Heusler Cu2CoSn, under 2 GPa by MACE-MPA-0 (machine-learned potential) => V/N 14 Å3/atom
orthorhombic VSiCSn (space group Pmm2) by rSCAN (remark: not the ground state; doubtful) => mean density of states in a window of roughly ±0.2 eV centred on EF 0.690 states/eV per atom, mean magnitude of the group velocity on the Fermi surface 2.436 10⁵ m/s
rhombohedral Zn6AlSn (space group R-3m) by DFT-PBE => mean density of states in a window of roughly ±0.2 eV centred on EF 0.360 states/eV per atom
CdIn2Se4 (space group I-42m), +1.2% biaxial strain in the (001) plane by DFT-PBEsol => V/N 28 Å3/atom
cubic CsRbCuInCl6 (space group F-43m) by DFT-PBEsol (remark: doubtful) => mean density of states in a window of roughly ±0.2 eV centred on EF 0.082 states/eV per atom
orthorhombic TaWN2 (space group Imm2) by DFT-PBE => calculated density 15.32 g/cm3, average nearest-neighbor distance 2.207 Å, a-axis lattice constant 2.924 Å, unit-cell parameter b 5.777 Å, lattice constant c 5.041 Å, average W-site bond length (6 nearest neighbors) 2.221 Å
rhombohedral HfAlC2 (space group R-3m), +2% equibiaxial strain in (0001), other strain components zero by MACE-MPA-0 (machine-learned potential) => energy difference ΔE with respect to the unstrained lattice 14.20 meV/atom, half-trace of the in-plane stress tensor (compression negative) 9.705 GPa
GaAl3As4 (space group Amm2) by DFT-PBEsol => a-axis lattice constant 4.025 Å, unit-cell parameter b 8.043 Å, lattice constant c 11.36 Å, calculated density 4.067 g/cm3, average nearest-neighbor distance 2.461 Å
trigonal ordered Sc0.5Al0.5N (space group P3m1), under 3 GPa by hybrid DFT (HSE06) => calculated bandgap energy 4.5 eV
tetragonal Au3Br2I (space group I4/mmm) by DFT-PBE => mean density of states in a window of roughly ±0.2 eV centred on EF 0.394 states/eV per atom
tetragonal Ba3SrZr2Nb2O12 (space group I4mm), uniaxial [001] strain of +1%, laterally clamped by DFT-PBEsol => average nearest-neighbor distance 2.216 Å, d_min(Ba–first shell) 2.899 Å, longest Ba bond length in the first coordination shell 2.989 Å
trigonal InGaAlN3 (space group P3m1), uniaxial [11-20] strain of +3.6%, laterally clamped by PBE+D3(BJ) => calculated lowest direct band-gap energy E_dir 0.695 eV
CsAg3O2 (space group P-3m1), +1.6% biaxial strain in the (0001) plane by DFT-PBE => a-axis lattice constant 5.894 Å, lattice constant c 5.621 Å, calculated density 4.797 g/cm3, average nearest-neighbor distance 2.365 Å, d_min(Cs–first shell) 3.762 Å, longest Cs bond length in the first coordination shell 4.072 Å
Ba3Al2Si2 (space group Immm), -0.5% biaxial strain in the (001) plane by DFT (r2SCAN) => mean density of states in a window of roughly ±0.2 eV centred on EF 0.414 states/eV per atom, energy difference ΔE with respect to the unstrained lattice 0.501 meV/atom, half-trace of the in-plane stress tensor (compression negative) -0.409 GPa
willemite-II Si3N4 (space group I-43d) by DFT-PBEsol => calculated density 3.470 g/cm3, average nearest-neighbor distance 1.746 Å, a-axis lattice constant 6.451 Å, min. NN distance for Si 1.746 Å; vs experiment: Si3N4 (hexagonal): density = 3.17 g/cm³
ThCr2Si2-type SrPd2Sb2 (space group I4/mmm) by DFT-PBE => formation enthalpy -0.7 eV atom⁻¹
tetragonal TiWNi2 (space group P4/mmm) by MACE-MPA-0 (machine-learned potential) => softest optical mode frequency at q = 0 (negative if unstable) 87.29 cm⁻¹
monoclinic WSiC2 (space group Cm), -0.5% [100] uniaxial strain by DFT (r2SCAN) => energy difference ΔE with respect to the unstrained lattice 0.329 meV/atom, longitudinal stress in uniaxial tension (+) or compression (−) -1.732 GPa
rhombohedral MgCdAlGa3O8 (space group R3m) by PBE0@PBE => calculated bandgap energy 4.9 eV
tetragonal BaSrZr2O6 (space group P4/mmm) by PBE0@PBE => calculated bandgap energy 5.8 eV
Cd (space group Fm-3m) by DFT (r2SCAN) => V/N 22 Å3/atom; vs experiment: Cd (P63/mmc): volume = 21.59 Å³/atom (diffraction)
Li2FeCl4 (space group Cmmm) by hybrid DFT (HSE06) => magnetization M 0.6 μB per atom
cubic KNaZn2F6 (space group Fm-3m), -1.5% [001] uniaxial strain by DFT-PBE (remark: doubtful) => hole effective mass (harmonic mean over directions) 1.122 m0
NiHg4 (space group Im-3m), at 1.5 GPa by DFT (r2SCAN) => a-axis lattice constant 6.056 Å, calculated density 12.88 g/cm3, average nearest-neighbor distance 2.622 Å, d_min(Ni–first shell) 2.622 Å, longest Ni bond length in the first coordination shell 2.622 Å, relative volume change -2.074 %; vs experiment: NiHg4 (cI10, Im-3m) at ambient pressure: a = 6.01 Å
tetragonal RhNiCuAl3 (space group P4mm) by DFT (r2SCAN) (remark: doubtful: it includes the strain energy of another functional's geometry) => formation enthalpy -0.7 eV atom⁻¹
beta-InSe (space group P63/mmc) by PET-OMAD-S+D3(BJ) (machine-learned potential) => V/N 28 Å3/atom
trigonal Mg2Cd2Se3Te (space group P3m1), (0001) biaxial strain, ε = +3.6% by DFT-PBE => strain perpendicular to the (0001) plane -3.013 %
CoFe (space group Pm-3m) by AM05 => magnetization M 2.2 μB per atom; vs experiment: saturation moment per atom = 2.35 μB (CuZn type, 0 K, ordered state)
tetragonal VNbS4 (space group I-4m2) by DFT-PBEsol => calculated density 4.336 g/cm3, average nearest-neighbor distance 2.369 Å, a-axis lattice constant 4.734 Å, lattice constant c 9.298 Å, min. NN distance for V 2.370 Å
hexagonal CdIn2SnO6 (space group P-6m2) by DFT (r2SCAN) => a-axis lattice constant 3.558 Å, lattice constant c 12.54 Å, calculated density 6.722 g/cm3, average nearest-neighbor distance 2.069 Å
Ta3VO10 (space group Amm2) by PET-OMAD-S (machine-learned potential) (remark: without LO-TO splitting) => ω_max(Γ) 1009 cm⁻¹
Si7C (space group P-43m) by SevenNet-l3i5 (machine-learned potential) => V/N 18 Å3/atom